DFT results

| Crystal | Symmetry | System | experiment | Functional | Result |
|---|---|---|---|---|---|
| rutile hafnium(IV) oxide | - | - | HfO2 (monoclinic, P21/c): formation enthalpy = -1144.7 kJ/mol (298 K) | PBE | formation energy from the elements -3.44 eV/atom |
| ordered AlP0.5As0.25Sb0.25 | Cm | - | - | PBEsol | orientationally averaged effective hole mass (harmonic average) 0.255 m_0; isotropic shear modulus μ (Hill approximation) 38.81 GPa; VRH-averaged elastic modulus E 98.75 GPa; VRH Poisson's ratio 0.272; calculated Vickers hardness (empirical relation) 5.860 GPa |
| PbIn2ZrO6 | R32 | at 1.5 GPa | - | HSE06@PBE | computed energy gap 3.31 eV |
| RuCo2Si6 | P-3m1 | - | - | LDA | density of electronic states g(E) within roughly 0.2 eV on either side of the Fermi level 0.356 states/eV per atom |
| ordered Ge0.5Si2.5N4 | Pm | -1.6% uniaxial strain along [100] | - | HSE06@PBE | computed energy gap 5.39 eV |
| PbMgSeTe | R3m | - | - | revPBE | atomic volume 28.8 Å³/atom |
| Sn2TiZrO6 | P4/mmm | - | - | SevenNet-l3i5 (machine-learned potential) | atomic volume 13.5 Å³/atom |
| wurtzite cadmium monosulfide | P6_3mc | +3% uniaxial strain along [11-20] | unstrained CdS (wurtzite, P63mc): band gap = 2.42 eV (at Γ) | PBE0@PBE | computed direct band gap 2.780 eV |
| CuZn5O6 | P3m1 | - | - | PBE | formation energy from the elements -1.23 eV/atom |
| zinc-blende gallium mononitride | F-43m | -1.5% uniaxial strain along [111] | unstrained GaN (zincblende, F-43m): band gap = 3.3 eV (0 K) | GW (G0W0@PBE) | computed direct band gap 2.591 eV |
| tin dibromide (SnBr2) | Pnma | -1.2% biaxial strain in the (001) plane | - | rev-vdW-DF2 | average electron effective mass 0.53 m_0 |
| Gd3Pt4Ge4 | I-43m | - | - | PBE+U | computed gap between occupied and unoccupied bands at the sampled k-points (may overestimate the band gap, reported as 0 below 0.1 eV) 0.00 eV |
| ordered YIn0.5Ga1.5N3 | P31m | - | - | PBE | computed direct band gap 1.289 eV |
| Ta | Fm-3m | - | Ta (P-421m): volume = 18.34 Å³/atom (diffraction) | LDA | atomic volume 17.8 Å³/atom |
| hcp elemental cadmium | - | - | C44 = 19.8 GPa (hexagonal, single crystal, 298 K), Poisson's ratio = 0.29 (hexagonal, polycrystal, derived from measured elastic moduli), longitudinal speed of sound = 2.78 km/s (bulk (plate) velocity), transverse speed of sound = 1500 m/s, or 1.5 km/s (from measured elastic properties), Debye temperature = 172 K (298 K, calorimetric, fitted to room-temperature data) | SevenNet-0 (machine-learned potential) | single-crystal elastic constant C44 0.61 GPa; VRH Poisson's ratio 0.456; polycrystalline longitudinal sound velocity 2.337 km s⁻¹; isotropic aggregate VS 0.665 km s⁻¹; θD from elastic constants 79.49 K |
| InSbSe3 | R3m | - | - | rVV10 | softest optical mode frequency at q = 0 (negative if unstable) 43.14 cm^-1 |